Computed values

- Al<sub>4</sub>IrPdLa<sub>2</sub> (Amm2, #38): vdW-DF-cx (remark: doubtful: it includes the strain energy of another functional's geometry) E<sub>form</sub> -0.8 eV per atom
- BaSrCaFeO5 (Imm2), at 8 GPa: GGA-PBEsol (remark: without LO-TO splitting) top zone-centre optical mode 684 cm^-1
- TlCs<sub>2</sub>Cl<sub>3</sub> (Immm, #71), (001) biaxial strain, ε = +1.5%: GGA-PBEsol lowest q = 0 optical phonon frequency ν<sub>opt</sub> (minus sign if imaginary) -56.40 cm^-1
- InGa3AlN5 (Imm2): TASK calculated E<sub>g</sub> (direct) 2.200 eV
- ordered KYSe<sub>0.5</sub>S<sub>1.5</sub> (Cm, #8): vdW-DF2 V/N 29 Å^3/atom
- CdHe<sub>2</sub>SnF<sub>6</sub> (Fm-3m, #225): DSH calculated E<sub>g</sub> (direct) 10.28 eV
- Ba<sub>4</sub>PI<sub>2</sub>Br<sub>3</sub> (Cm, #8): PET-OMat-S (machine-learned potential) B<sub>0</sub> 12 GPa
- SnPb<sub>2</sub>MgSeS<sub>3</sub> (Pm, #6): MACE-MPA-0 (machine-learned potential) G<sub>VRH</sub> 18.22 GPa, E<sub>Hill</sub> 47.63 GPa, maximum zone-centre vibrational frequency of the computational cell 238.8 cm^-1, alloy formation enthalpy from the P2/m parent compounds MgPb<sub>2</sub>SnS<sub>4</sub> and MgPb<sub>2</sub>SnSe<sub>4</sub> -1.56 meV per atom, Hill-averaged Poisson ratio 0.307, longitudinal wave velocity of the polycrystalline aggregate 3.315 km s⁻¹
- cotunnite HfO2 (Pnma), -1% uniaxial strain along [010]: GGA-PBEsol calculated electronic band gap 3.2 eV; vs experimental value: unstrained HfO2 (phase not stated): band gap = 5.6 eV
- Li3VO4 (C2/m): LDA V/N 8 Å^3/atom; vs experimental value: Li3VO4 (Pmn21): volume = 10.65 Å³/atom (diffraction)
- Cu<sub>2</sub>Ta (I4/mmm, #139): GGA-PBEsol density of states within about 0.2 eV of the Fermi energy 0.774 states/eV per atom, mean Fermi speed 5.517 10⁵ m/s
- Al<sub>2</sub>ScCNO (R-3m, #166): GGA-PBEsol calculated electronic band gap 0.2 eV
- AlZn<sub>3</sub> (Cmmm, #65): r²SCAN (remark: doubtful) density of states within about 0.2 eV of the Fermi energy 0.254 states/eV per atom
- Ti<sub>2</sub>Se (P6<sub>3</sub>/mmc, #194): PET-OMAD-S (machine-learned potential) V/N 17 Å^3/atom; vs experimental value: Ti2Se (Pnnm): volume = 16.46 Å³/atom (diffraction)
- LiSc2NbO6 (R3): HSE06 lattice constant a 5.272 Å, lattice parameter c 14.41 Å, mass density 4.105 g/cm^3, ⟨d<sub>NN</sub>⟩ 1.976 Å, minimum first-shell distance around O 1.902 Å, longest center-to-vertex distance in the O coordination polyhedron 2.203 Å
- TiSi<sub>3</sub>C<sub>4</sub> (P-4m2, #115): PET-MAD-S 1.6 (machine-learned potential) G<sub>VRH</sub> 114.2 GPa, E<sub>Hill</sub> 287.9 GPa, elastic constant C<sub>11</sub> 429.2 GPa, elastic constant C<sub>12</sub> 29.55 GPa, elastic constant C<sub>13</sub> 137.5 GPa, elastic constant C<sub>33</sub> 335.9 GPa
- Y<sub>2</sub>SrO<sub>4</sub> (Cmcm, #63): r2SCAN+rVV10 calculated E<sub>g</sub> (direct) 3.692 eV; vs experimental value: Y2SrO4 (Pnma): band gap = 6.1 eV (vacuum-ultraviolet reflectance)
- V2MoCu (P4/nmm): GGA-PBEsol V/N 13 Å^3/atom
- InSr<sub>2</sub>Si (Amm2, #38): r²SCAN density of states within about 0.2 eV of the Fermi energy 0.312 states/eV per atom, mean Fermi speed 4.189 10⁵ m/s, Drude plasma energy ħω_p averaged over directions 2.202 eV, ρ × λ (directional average) 46.73 10⁻¹⁶ Ω m²
- YZn2Ga (Amm2): PET-OMat-S (machine-learned potential) V/N 19 Å^3/atom
- HgCdSSe (P63mc): PET-OMat-S (machine-learned potential) (remark: without LO-TO splitting) top zone-centre optical mode 261 cm^-1
- CdCuNaS<sub>2</sub> (P3m1, #156): r²SCAN lattice constant a 3.959 Å, lattice parameter c 7.368 Å, mass density 4.368 g/cm^3, ⟨d<sub>NN</sub>⟩ 2.514 Å
- RbC (Immm, #71): MS1 E<sub>form</sub> 0.2 eV per atom
- half-Heusler TiPtGe (F-43m), +2% uniaxial strain along [001]: r²SCAN elastic strain energy 2.544 meV per atom, uniaxial tensile stress (negative in compression) 2.374 GPa